Simulation summary

DFT-r2SCAN gives Ca2Fe2O5 (Ima2) a largest site-resolved magnetic moment of 3.73 Bohr magnetons, a μ_0M of 0.00 T and an energy of the lowest non-ferromagnetic order relative to the ferromagnetic state of -302 meV per magnetic atom. As measured, Ca2Fe2O5 (Pnma) has an ordered moment of 4.5 μB (for Fe, 4.2 K). r2SCAN+rVV10 predicts that tetragonal TlReCl6 (P42/mmc, No. 131) has a largest site-resolved magnetic moment of 1.24 Bohr magnetons, a μ_0M of 0.11 T, an absolute value of the spin polarization at E_F of 100 % and an energy of the lowest non-ferromagnetic order relative to the ferromagnetic state of 21.2 meV per magnetic atom. r2SCAN+U predicts that monoclinic strontium nickel tungstate (P2, No. 3) has a largest site-resolved magnetic moment of 1.63 Bohr magnetons, a μ_0M of 0.00 T and an energy of the lowest non-ferromagnetic order relative to the ferromagnetic state of -68 meV per magnetic atom. In the lab, Sr2NiWO6 (I4/m) shows an ordered moment of 1.9 μB (for Ni, give or take 0.2, at 1.5 K, by neutron diffraction, on a powder). r2SCAN+U+rVV10 gives hexagonal cesium manganese iodide (P63/mmc, No. 194) a largest site-resolved magnetic moment of 4.60 Bohr magnetons, a μ_0M of 0.00 T and an energy of the lowest non-ferromagnetic order relative to the ferromagnetic state of -23 meV per magnetic atom. As measured, it has an ordered moment of 3.7 μB (for Mn, at a low temperature, by neutron scattering). DFT-r2SCAN gives tetragonal SrCu2PdO4 (P4/mmm, No. 123) a largest site-resolved magnetic moment of 0.46 Bohr magnetons, a μ_0M of 0.01 T, an absolute value of the spin polarization at E_F of 56 % and an energy of the lowest non-ferromagnetic order relative to the ferromagnetic state of -60.1 meV per magnetic atom. DFT-r2SCAN gives rhombohedral Cr3SbS6 (R3, No. 146) a largest site-resolved magnetic moment of 2.89 Bohr magnetons, a μ_0M of 0.55 T, an absolute value of the spin polarization at E_F of 100 % and an energy of the lowest non-ferromagnetic order relative to the ferromagnetic state of 32 meV per magnetic atom. DFT-r2SCAN gives tetragonal LiVAs (P4/nmm, No. 129) a largest site-resolved magnetic moment of 1.17 Bohr magnetons, a μ_0M of 0.00 T, an absolute value of the spin polarization at E_F of 0.0 % and an energy of the lowest non-ferromagnetic order relative to the ferromagnetic state of -72 meV per magnetic atom. DFT-r2SCAN gives monoclinic copper oxyselenite (C2/m, No. 12) a largest site-resolved magnetic moment of 0.65 Bohr magnetons, a μ_0M of 0.00 T and an energy of the lowest non-ferromagnetic order relative to the ferromagnetic state of -23 meV per magnetic atom. In experiments on Cu2O(SeO3) (P213), the ordered moment is 0.61 μB (for Cu, total ordered moment per Cu, two-sublattice ferrimagnetic model, neutron powder diffraction) and the net moment is 0.143 μB/atom (at 2 K, by SQUID magnetometry, on a single crystal). r2SCAN+rVV10 predicts that orthorhombic CuCoO2(OH)2 (Pmc21, No. 26) (remark: the magnetic order is undecided) has a largest site-resolved magnetic moment of 0.93 Bohr magnetons, a μ_0M of 0.39 T, an absolute value of the spin polarization at E_F of 16 % and an energy of the lowest non-ferromagnetic order relative to the ferromagnetic state of 1 meV per magnetic atom. DFT-r2SCAN gives tetragonal manganese dioxide (I41/amd, No. 141) a largest site-resolved magnetic moment of 2.41 Bohr magnetons, a μ_0M of 0.00 T and an energy of the lowest non-ferromagnetic order relative to the ferromagnetic state of -54 meV per magnetic atom. In experiments on MnO2 (rutile, P42/mnm), the ordered moment is 2.34 μB (for Mn, neutron scattering). DFT-r2SCAN predicts that rhombohedral KCu(CO3)2 (R-3, No. 148) (remark: the magnetic order is undecided) has a largest site-resolved magnetic moment of 1.01 Bohr magnetons, a μ_0M of 0.20 T and an energy of the lowest non-ferromagnetic order relative to the ferromagnetic state of 0.0 meV per magnetic atom. DFT-r2SCAN predicts that triclinic RaOs2O6 (P-1, No. 2) has a largest site-resolved magnetic moment of 0.95 Bohr magnetons and a μ_0M of 0.00 T. DFT-r2SCAN gives U3ZrN4Te2 (P4/mmm) a largest site-resolved magnetic moment of 1.66 Bohr magnetons, a μ_0M of 0.36 T, an absolute value of the spin polarization at E_F of 100 % and an energy of the lowest non-ferromagnetic order relative to the ferromagnetic state of 25 meV per magnetic atom. DFT-PBE predicts that monoclinic Co2SnO5(OH) (Cm, No. 8) has a largest site-resolved magnetic moment of 0.37 Bohr magnetons, a μ_0M of 0.11 T, an absolute value of the spin polarization at E_F of 100 % and an energy of the lowest non-ferromagnetic order relative to the ferromagnetic state of 1 meV per magnetic atom. r2SCAN+U+rVV10 predicts that tetragonal SrLaV2O6 (I-4, No. 82) has a largest site-resolved magnetic moment of 1.32 Bohr magnetons, a μ_0M of 0.00 T and an energy of the lowest non-ferromagnetic order relative to the ferromagnetic state of -6 meV per magnetic atom. r2SCAN+rVV10 gives orthorhombic VMnNi6 (Cmmm, No. 65) a largest site-resolved magnetic moment of 3.39 Bohr magnetons, a μ_0M of 0.52 T, an absolute value of the spin polarization at E_F of 27 % and an energy of the lowest non-ferromagnetic order relative to the ferromagnetic state of 5.6 meV per magnetic atom. r2SCAN+U+rVV10 predicts that Rb2MnBr4 (I4/mmm) has a largest site-resolved magnetic moment of 4.51 Bohr magnetons, a μ_0M of 0.00 T and an energy of the lowest non-ferromagnetic order relative to the ferromagnetic state of -29 meV per magnetic atom. DFT-PBE predicts that cubic Cs2KGdH6 (Fm-3m, No. 225) has a largest site-resolved magnetic moment of 6.76 Bohr magnetons, a μ_0M of 0.35 T and an energy of the lowest non-ferromagnetic order relative to the ferromagnetic state of 0.0 meV per magnetic atom. r2SCAN+U gives monoclinic Li3V4O8 (C2/m, No. 12) a largest site-resolved magnetic moment of 1.47 Bohr magnetons, a μ_0M of 0.00 T and an energy of the lowest non-ferromagnetic order relative to the ferromagnetic state of -16 meV per magnetic atom. r2SCAN+U+rVV10 gives monoclinic CrVCl4 (C2/c, No. 15) a largest site-resolved magnetic moment of 3.41 Bohr magnetons, a μ_0M of 0.00 T and an energy of the lowest non-ferromagnetic order relative to the ferromagnetic state of -64 meV per magnetic atom. r2SCAN+rVV10 predicts that Heusler Rh2MnGe has a largest site-resolved magnetic moment of 3.85 Bohr magnetons, a μ_0M of 1.07 T, an absolute value of the spin polarization at E_F of 83 % and an energy of the lowest non-ferromagnetic order relative to the ferromagnetic state of 49 meV per magnetic atom. As measured, Rh2MnGe (Fm-3m) has a saturation moment per atom of 1.16 μB (L2_1 Heusler). DFT-r2SCAN predicts that LaFe5O12 (P-31m) has a largest site-resolved magnetic moment of 3.71 Bohr magnetons, a μ_0M of 0.00 T and an energy of the lowest non-ferromagnetic order relative to the ferromagnetic state of -60 meV per magnetic atom. r2SCAN+U predicts that CaMnP2O7 (P-1) has a largest site-resolved magnetic moment of 4.30 Bohr magnetons, a μ_0M of 0.00 T and an energy of the lowest non-ferromagnetic order relative to the ferromagnetic state of -2 meV per magnetic atom. r2SCAN+U predicts that monoclinic CuFe4CrO8 (C2/m, No. 12) has a largest site-resolved magnetic moment of 3.73 Bohr magnetons, a μ_0M of 0.24 T, an absolute value of the spin polarization at E_F of 100 % and an energy of the lowest non-ferromagnetic order relative to the ferromagnetic state of -153 meV per magnetic atom. DFT-PBE gives tetragonal Na4Fe3As4 (P-42m, No. 111) a largest site-resolved magnetic moment of 2.27 Bohr magnetons, a μ_0M of 0.09 T and an absolute value of the spin polarization at E_F of 62 %. DFT-r2SCAN gives cubic CrMn (Fd-3m, No. 227) a largest site-resolved magnetic moment of 3.64 Bohr magnetons, a μ_0M of 0.00 T and an absolute value of the spin polarization at E_F of 0.0 %. DFT-PBE gives monoclinic FeTiTa2O8 (P2, No. 3) a largest site-resolved magnetic moment of 3.40 Bohr magnetons, a μ_0M of 0.00 T and an energy of the lowest non-ferromagnetic order relative to the ferromagnetic state of -7 meV per magnetic atom. DFT-r2SCAN predicts that half-Heusler GdAuPb has a largest site-resolved magnetic moment of 7.08 Bohr magnetons, a μ_0M of 0.00 T, an absolute value of the spin polarization at E_F of 0.0 % and an energy of the lowest non-ferromagnetic order relative to the ferromagnetic state of -15.5 meV per magnetic atom. DFT-r2SCAN predicts that AcCrReO6 (F-43m) has a largest site-resolved magnetic moment of 2.13 Bohr magnetons, a μ_0M of 0.20 T, an absolute value of the spin polarization at E_F of 100 % and an energy of the lowest non-ferromagnetic order relative to the ferromagnetic state of 181 meV per magnetic atom. r2SCAN+U gives monoclinic MnRhO3 (C2, No. 5) (remark: the magnetic order is undecided) a largest site-resolved magnetic moment of 3.50 Bohr magnetons, a μ_0M of 0.89 T, an absolute value of the spin polarization at E_F of 100 % and an energy of the lowest non-ferromagnetic order relative to the ferromagnetic state of 2 meV per magnetic atom. DFT-r2SCAN gives monoclinic GdMg3Rh5B (P2/m, No. 10) a largest site-resolved magnetic moment of 7.04 Bohr magnetons, a μ_0M of 0.00 T, an absolute value of the spin polarization at E_F of 0.0 % and an energy of the lowest non-ferromagnetic order relative to the ferromagnetic state of -1 meV per magnetic atom. DFT-r2SCAN predicts that rhombohedral K3FeTe2O9 (R-3m, No. 166) has a largest site-resolved magnetic moment of 3.81 Bohr magnetons, a μ_0M of 0.00 T and an energy of the lowest non-ferromagnetic order relative to the ferromagnetic state of -69 meV per magnetic atom.